SrMgAu₁₀ (Pmmm)
functional: r²SCAN
average volume per atom: 20.7 Å3/atom

ScZr₆Rh₂ (C2/m)
functional: r²SCAN
average volume per atom: 20.6 Å3/atom

K₂CrPN₄ (I4̄)
functional: r²SCAN
average volume per atom: 14.2 Å3/atom

BaLaMnO₄ (Pnma)
functional: r2SCAN+U
average volume per atom: 14.7 Å3/atom

C13H17N7O (P-1)
functional: r2SCAN+rVV10
average volume per atom: 8.8 Å3/atom

Rb₂KCrOF₅ (Fmm2)
functional: r2SCAN+U
average volume per atom: 16.9 Å3/atom

C₅H₄ClNO₂ (P2₁/c)
functional: r2SCAN+rVV10
average volume per atom: 10.7 Å3/atom
expt.: volume 11.40 Å³/atom (293 K, diffraction)

SrRhZn₃ (P4/nmm)
functional: r²SCAN
average volume per atom: 20.6 Å3/atom

Fr₂RbPuCl₆ (Fm3̄m)
functional: r2SCAN+rVV10
average volume per atom: 37.9 Å3/atom

YNi2Ge2 (P4/nmm)
functional: r²SCAN
average volume per atom: 15.7 Å3/atom

Li4FeIrO6 (C2)
functional: r2SCAN+U
average volume per atom: 9.0 Å3/atom

C₉H₈O₄S (P1̄)
functional: r2SCAN+rVV10
average volume per atom: 9.9 Å3/atom
expt.: volume 10.56 Å³/atom (296 K, diffraction)

Ga₄GeS₇ (Pc)
functional: r²SCAN
average volume per atom: 23.1 Å3/atom

C₁₄H₁₆CdCl₄N₂ (P2₁/c)
functional: r2SCAN+rVV10
average volume per atom: 11.9 Å3/atom

RbKNp₂Cl₈ (P1̄)
functional: r2SCAN+rVV10
average volume per atom: 29.5 Å3/atom

Sr₃Au₅ (Cmcm)
functional: r²SCAN
average volume per atom: 26.3 Å3/atom

Y₃FeSn₃ (C2/m)
functional: r²SCAN
average volume per atom: 25.2 Å3/atom

A15 Mo₃Ga
functional: r²SCAN
average volume per atom: 15.1 Å3/atom
expt.: volume 15.06 Å³/atom (40 K, diffraction)

CaYCu₂Si₄ (Amm2)
functional: r²SCAN
average volume per atom: 17.1 Å3/atom

Y3Ru4Ga4 (Immm)
functional: r²SCAN
average volume per atom: 18.5 Å3/atom

ZrCuAl₂ (P4/mmm)
functional: r²SCAN
average volume per atom: 16.2 Å3/atom

Sc3Ir2Ag (P4/mmm)
functional: r²SCAN
average volume per atom: 17.7 Å3/atom

Ti₂Co₂IrPtZn₂ (P4̄m2)
functional: r²SCAN
average volume per atom: 13.5 Å3/atom

Al₈Si (I4/mmm)
functional: r²SCAN
average volume per atom: 15.6 Å3/atom